DFT results

With r2SCANh, we obtain for LaAl (space group Cmcm) a lattice parameter along the a axis of 9.452 angstrom, a b of 7.809 angstrom and a c-axis lattice parameter of 5.757 angstrom.
Calculations on intermetallic GdPd (space group Cmcm, no. 63) with vdW-DF3-opt2 yield a lattice parameter along the a axis of 3.746 angstrom, a b of 10.641 angstrom and a c-axis lattice parameter of 4.527 angstrom. Experimentally, it has a = 3.736, b = 10.55, c = 4.548 Å (diffraction, on the paper's own axes).
Calculations on CsCl-type TlI (space group Pm-3m, no. 221) with rVV10 yield a lattice parameter along the a axis of 4.241 angstrom. Measurements on it find a = 4.2 Å (CsCl type, 298 K).
Calculations on B19 TiPd with vdW-DF-cx yield a lattice parameter along the a axis of 4.538 angstrom, a b of 2.760 angstrom and a c-axis lattice parameter of 4.840 angstrom. In the lab, TiPd (Pmma) shows a = 4.56 Å (powder, X-ray diffraction, on the paper's own axes).
Calculations on K2FeGe3Se8 (space group P21) with B3LYP (remark: it relaxed far from the starting structure) yield a lattice parameter along the a axis of 7.701 angstrom, a b of 13.502 angstrom, a c-axis lattice parameter of 18.314 angstrom and a β angle of 98.16 °.
Calculations on the potassium indium selenide KInSe2 (space group C2/c, no. 15) with vdW-DF-cx yield a lattice parameter along the a axis of 11.456 angstrom, a b of 11.445 angstrom, a c-axis lattice parameter of 15.748 angstrom and a β angle of 100.44 °.
With BLYP, we obtain for chalcopyrite ZnSnAs2 (space group I-42d) a lattice parameter along the a axis of 6.065 angstrom and a c-axis lattice parameter of 12.170 angstrom. In the lab, ZnSnAs2 (I-42d) shows a = 5.851, c = 11.703 Å (experimental value quoted from earlier work).
Calculations on L12 PdCu3 (space group Pm-3m, no. 221) with RPBE yield a lattice parameter along the a axis of 3.761 angstrom. In the lab, it shows a = 3.65 Å (L1_2).
Calculations on ScAlO3 perovskite with r2SCAN+rVV10 yield a lattice parameter along the a axis of 5.217 angstrom, a b of 7.190 angstrom and a c-axis lattice parameter of 4.918 angstrom. As measured, it has a = 5.231, b = 7.2, c = 4.936 Å (293 K, diffraction, on the paper's own axes).
Calculations on C15 RbBi2 with PBE0 yield a lattice parameter along the a axis of 9.634 angstrom. Experimentally, it has a = 9.601 Å (C15 Cu2Mg type).
With MS2, we obtain for Pd3P2S8 (space group P-3m1) a lattice parameter along the a axis of 7.008 angstrom and a c-axis lattice parameter of 7.398 angstrom. Experimentally, Pd3P2S8 (P-3m1) has a = 6.836, c = 7.239 Å (diffraction).
Calculations on β-Ag8SnSe6 with rev-vdW-DF2 (remark: it relaxed far from the starting structure) yield a lattice parameter along the a axis of 8.060 angstrom, a b of 7.782 angstrom and a c-axis lattice parameter of 11.001 angstrom. Measurements on it find a = 7.917, b = 7.822, c = 11.045 Å (diffraction, on the paper's own axes).
Calculations on NaInO2 (space group R-3m) with LAK yield a lattice parameter along the a axis of 3.268 angstrom and a c-axis lattice parameter of 16.264 angstrom. In the lab, NaInO2 (R-3m) shows a = 3.235, c = 16.35 Å (CsCl2I type).
Calculations on La2Zr2O7 (space group Fd-3m) with vdW-DF2 yield a lattice parameter along the a axis of 11.038 angstrom. Experimentally, it has a = 10.786 Å (pyrochlore, single crystal, X-ray diffraction).
With rVV10, we obtain for orthorhombic LaGaO3 (space group Pnma, no. 62) a lattice parameter along the a axis of 5.606 angstrom, a b of 7.921 angstrom and a c-axis lattice parameter of 5.600 angstrom. When LaGaO3 (Pnma) is measured, a = 5.493 Å (powder XRD, on the paper's own axes).
Calculations on intermetallic Ti2Ga (space group P63/mmc, no. 194) with DFT (r2SCAN) yield a lattice parameter along the a axis of 4.519 angstrom and a c-axis lattice parameter of 5.467 angstrom. In experiments on it, a = 4.51, c = 5.5 Å (Ni2In type, approximate composition, X-ray diffraction).
With DFT (r2SCAN), we obtain for the cesium palladium selenide Cs2PdSe8 (space group I41/acd, no. 142) a lattice parameter along the a axis of 15.246 angstrom and a c-axis lattice parameter of 13.188 angstrom.
Calculations on Ag4V2O7 (space group Pbca) with r2SCAN+D4 yield a lattice parameter along the a axis of 10.804 angstrom, a b of 13.821 angstrom and a c-axis lattice parameter of 18.573 angstrom.
With PBE+D3, we obtain for tetragonal CsAuCl3 perovskite a lattice parameter along the a axis of 7.427 angstrom and a c-axis lattice parameter of 10.955 angstrom. As measured, it has a = 7.495, c = 10.88 Å (tetragonal distorted perovskite, powder X-ray diffraction).
Calculations on NaCl-type ThC with PBE0 yield a lattice parameter along the a axis of 5.360 angstrom. When it is measured, a = 5.35 Å (NaCl type).
Calculations on NaSmP2S6 (space group P21/c, no. 14) with OFR2 yield a lattice parameter along the a axis of 11.589 angstrom, a b of 7.299 angstrom, a c-axis lattice parameter of 10.999 angstrom and a β angle of 111.81 °.
With BEEF-vdW, we obtain for marcasite-type RuAs2 (space group Pnnm, no. 58) a lattice parameter along the a axis of 5.509 angstrom, a b of 6.276 angstrom and a c-axis lattice parameter of 3.024 angstrom. Experimentally, RuAs2 (Pnnm) has a = 5.428, b = 6.183, c = 2.969 Å (diffraction, on the paper's own axes).
With PBE+U, we obtain for braunite (Mn7SiO12) a lattice parameter along the a axis of 9.604 angstrom and a c-axis lattice parameter of 19.027 angstrom. In experiments on it, a = 9.427, c = 18.695 Å (diffraction).
With RPBE, we obtain for kagome FeGe a lattice parameter along the a axis of 4.996 angstrom and a c-axis lattice parameter of 4.111 angstrom. In experiments on it, a = 5.002, c = 4.055 Å.
Calculations on Co2MnGe (space group Fm-3m) with DFT (PBE) yield a lattice parameter along the a axis of 5.735 angstrom. Measurements on it find a = 5.749 Å.
Calculations on Tl2BiP2S7 (space group C2/c, no. 15) with BEEF-vdW yield a lattice parameter along the a axis of 23.734 angstrom, a b of 6.881 angstrom, a c-axis lattice parameter of 19.422 angstrom and a β angle of 120.60 °.
With SCAN, we obtain for wolframite InTaO4 (space group P2/c, no. 13) a lattice parameter along the a axis of 4.832 angstrom, a b of 5.787 angstrom, a c-axis lattice parameter of 5.148 angstrom and a β angle of 91.25 °. In the lab, it shows a = 4.826, b = 5.775, c = 5.155 Å (wolframite, powder XRD, on the paper's own axes).
With HSEsol, we obtain for pyrite-type MnTe2 a lattice parameter along the a axis of 6.894 angstrom. Measurements on MnTe2 (Pa-3) find a = 6.95 Å (C2 (pyrite type), diffraction).
Calculations on the strontium indium arsenide SrIn2As2 (space group P63/mmc, no. 194) with r2SCAN+rVV10 yield a lattice parameter along the a axis of 4.229 angstrom and a c-axis lattice parameter of 18.130 angstrom. Experiment gives it a = 4.222, c = 18.11 Å (hexagonal EuIn2P2 type, single crystal, 200 K, single-crystal X-ray diffraction).
With hybrid DFT (HSE06), we obtain for the sodium indium selenide NaInSe2 (space group R-3m, no. 166) a lattice parameter along the a axis of 3.990 angstrom and a c-axis lattice parameter of 21.006 angstrom. In the lab, NaInSe2 (R-3m) shows a = 3.972, c = 20.89 Å (powder, X-ray diffraction).
With rVV10, we obtain for cubic Laves phase PrPt2 a lattice parameter along the a axis of 7.919 angstrom. In experiments on it, a = 7.709 Å (diffraction).
Calculations on spinel Er2CdS4 with DFT (PBEsol) yield a lattice parameter along the a axis of 11.051 angstrom. Experiment gives it a = 11.135 Å (spinel).